Simulation summary

When Y₂PdGe [P2₁/m] is calculated with r²SCAN, the heat of formation is -0.98 eV atom⁻¹. When SrMg2Cu2 [C2/m] is calculated with r²SCAN, the shear modulus is 21 GPa and the E-modulus is 54 GPa. We ran r²SCAN on a dilute Si solute in Mo₃B₂ [P4/mbm] and found that its ΔH_sol(Si) is 0.18 eV, its dissolution energy of silicon at saturation is 1.49 eV and its Si-induced volume change per dopant atom is 7.6 Å³. When CaAu₂Si [Cmcm] is calculated with r²SCAN, the mass density is 9.20 g/cm³, the E_compound − E_competing phases is 38 meV/atom, the E_coh per atom is 3.99 eV atom⁻¹ and the total DOS at the Fermi energy is 0.41 per eV per atom. We ran r²SCAN on the (131) surface of TiMo₂C₂ [C2/c] and found that its r²SCAN ΔE_ads(H) is -1.00 eV, its r²SCAN adsorption energy of OH is -1.091 eV and its atomic hydrogen adsorption energy minus OH adsorption energy from the r²SCAN meta-GGA is 0.09 eV. When BaMg₂Si₂O₇ [C2/c] is calculated with r²SCAN, the compression modulus is 69 GPa. In the lab, AgCuS (Cmcm) shows a volume of 18.00 Å³/atom (diffraction). When AgCuS (silver copper sulfide) [Cmcm] is calculated with HSEsol, the mean atomic volume is 18.1 Å³/atom. We ran RPBE on the (110) surface of MgGeAs2 [I-42d] and found that its DFT-RPBE adsorption energy Ead of molecularly adsorbed N₂ is -0.07 eV. When the (101) surface of Ag₂ZnSnTe₄ [I-4] is calculated with r2SCAN+rVV10, the surface energy per unit area is 0.40 J/m². When Cs₁₆CaHg₇I₈Br₂₄ [Cm] is calculated with HSEsol, the magnetic moment is 0.00 Bohr magnetons per atom. When Sr₂Pt₂In [C2/c] is calculated with r2SCAN+rVV10, the shear modulus is 31 GPa and the E-modulus is 80 GPa. When MgZnSnO₄ [Imma] is calculated with r²SCAN, the compression modulus is 155 GPa. When OsPt15Si8 [F-43m] is calculated with r²SCAN, the heat of formation is -0.74 eV atom⁻¹. When GdScO3 [Pnma] (ion: O, by: vacancy, directions: 3) is calculated with a search for hops corrected in HSE06 (with a learned potential, which alone relaxed some or all structures) (remark: here with no correction for the supercell's size), the HSE06 migration energy for three-dimensional vacancy-mediated O diffusion is 0.59 eV. We ran r²SCAN on SrMg₂F₆ [P-31m] and found that its magnetic moment is 0.00 Bohr magnetons per atom. We ran r²SCAN on AgScW2O8 [P2/c] and found that its compression modulus is 141 GPa. We ran GGA-PBEsol on beta-V₄As₃ and found that its heat of formation is -0.52 eV atom⁻¹. When Hf₂IrAl₈ [P4/mmm] is calculated with r²SCAN, the calculated band gap Eg is 0.00 eV. We ran GGA-PBEsol on AgMg₂InTe₄ [I-42m] and found that its mass density is 4.89 g/cm³ and its E_compound − E_competing phases is 19 meV/atom. We ran r²SCAN on LiRu2B2 [P4/mbm] and found that its mass density is 8.01 g/cm³, its E_compound − E_competing phases is -75 meV/atom, its E_coh per atom is 5.67 eV atom⁻¹ and its total DOS at the Fermi energy is 0.41 per eV per atom. We ran DD-r2SCANH with spin-orbit coupling on CdGaAsS [R3m] and found that its DD-r²SCANH Eg(min. direct) − Eg(fundamental) is 0.00 eV. We ran r²SCAN on neutral Vac_Pd in PdCu [I4₁/amd] (in the palladium-rich limit) and found that its E_form is 1.23 eV. When Mo₃₁PO₄₈ [R3] is calculated with r2SCAN+U, the shear modulus is 60 GPa and the E-modulus is 162 GPa. We ran r²SCAN on the (0001) surface of Ni₄Ta₂O₉ [P-3c1] and found that its ionization potential is 5.13 eV.